Calculated properties

When CdF2 (Fm-3m) is measured, the thermal conductivity is 4.3 W/(m K) (300 K). We ran Boltzmann equation in r2SCAN on cubic cadmium(II) fluoride and found that its r2SCAN BTE coherent share of κ_lat at 300 K is 9.15 %, its κ_ph anisotropy ratio (max/min, 300 K, r2SCAN-BTE) is 1.00, its worst-direction phonon thermal conductivity k_ph at 300 K (Boltzmann transport, r2SCAN) is 4.46 W/(m K), its mean fractional phonon linewidth at T = 300 K from r²SCAN Boltzmann transport calculations is 7.21 % and its mean phonon thermal conductivity at 300 K calculated with the r2SCAN functional is 4.46 W/(m K).
When Mg3Ba2Si4 (C2/m) is calculated with DFT (r2SCAN), the net spin moment is 0.00 Bohr magnetons per atom.
When HfTaN2 (P4/mmm) is calculated with DFT (r2SCAN), the second-highest principal plasma energy divided by the highest is 1, the planar-surface α_s is 10 %, the T_vis (daylight, 10 nm thick film) is 40 %, the negative of the ratio of the real to the imaginary part of the permittivity at 633 nm is 4.24, the reflectance at 633 nm is 91 % and the polarization-dependent reflectance difference (633 nm) is 8 points.
When ordered Mg0.8Cd0.2Se (R3m) is calculated with DFT (r2SCAN), the shear elastic modulus is 17 GPa and the E is 46 GPa.
We ran DFT (r2SCAN) on Ti3Ge (I-4) and found that its ⟨ε_2^inter⟩ (λ = 800–2500 nm) is 38.3, its mean absorption cross section per unit volume of a small sphere in water at wavelengths from 700 to 1350 nm is 4.9 μm² per μm³ and its mean absorption cross section per unit volume of a small sphere in water at wavelengths from 400 to 700 nm is 14.8 μm² per μm³.
We ran DFT (r2SCAN) on the Al2Cu2Te3Se (001) surface (C2) and found that its surface energy is 0.43 J m-2.
When Sc4As3S (Cmmm) is calculated with phonons alone in r2SCAN, at 300 K, the electronic mean free path ℓ at T = 300 K from r²SCAN, with any spin–orbit coupling correction included is 13.9 nm and the phonon contribution to the electrical resistivity at 300 K at the r2SCAN level, with any spin-orbit coupling (SOC) correction included is 16.65 μΩ-cm.
When MoSc3N4 (I-43m) is calculated with hybrid DFT (HSE06), the calculated direct band gap is 1.58 eV.
We ran DFT (r2SCAN) on Au2CuLa2 (C2/m) and found that its net spin moment is 0.00 Bohr magnetons per atom.
We ran DD-RSH-CAM on AlSiCN (Pmn21) and found that its calculated band gap E_g is 4.52 eV.
When BeCd4Te5 (I-4) is calculated with an optimally tuned hybrid with spin-orbit coupling, the calculated band gap E_g is 1.97 eV.
We ran r2SCAN+rVV10 on BiOS (Cmce) and found that its average volume per atom is 18.1 Å³ per atom.
When Sc2SbS (R-3m) is calculated with DFT (r2SCAN), the net spin moment is 0.00 Bohr magnetons per atom.
We ran DFT (r2SCAN) on β-silver aluminum oxide and found that its calculated density is 5.44 g/cm³, its ΔE vs. competing phases is 83 meV/atom and its cohesive energy is 5.13 eV/atom.
When Cu3Mg2SbO6 (R-3c) is calculated with DFT (r2SCAN), the net spin moment is 0.00 Bohr magnetons per atom.
We ran hybrid DFT (HSE06) on SnAg2SeS2 (Cc) and found that its calculated direct band gap is 0.99 eV, its calculated density is 5.10 g/cm³ and its ΔE vs. competing phases is -5 meV/atom.
When HgTeSe2 (P42/mmc) is calculated with rev-vdW-DF2, the calculated density is 6.32 g/cm³, the ΔE vs. competing phases is 94 meV/atom and the DOS at the Fermi level is 0.19 per eV per atom.
We ran r2SCAN+rVV10 on InScS3 (I41/amd) and found that its bulk elastic modulus is 60 GPa.
When LuBa2SbO6 (Fm-3m) is calculated with r2SCANh, the calculated direct band gap is 5.43 eV, the calculated density is 7.62 g/cm³ and the ΔE vs. competing phases is -122 meV/atom.
When half-Heusler BiNiSc is calculated with hybrid DFT (HSE06), the calculated direct band gap is 1.33 eV.
We ran DFT (r2SCAN) on Cd2BaO3 (Immm) and found that its ΔE_f is -1.77 eV/atom.
We ran r2SCAN+rVV10 on Zn3Zr3O (Fd-3m) and found that its bulk elastic modulus is 138 GPa.
We ran DFT (r2SCAN) on TmB2C2 (P4/mbm) and found that its calculated density is 7.27 g/cm³, its ΔE vs. competing phases is -10 meV/atom and its DOS at the Fermi level is 0.16 per eV per atom.
When SnScNaO4 (Pmc21) is calculated with HSEsol, the ΔE_f is -2.53 eV/atom.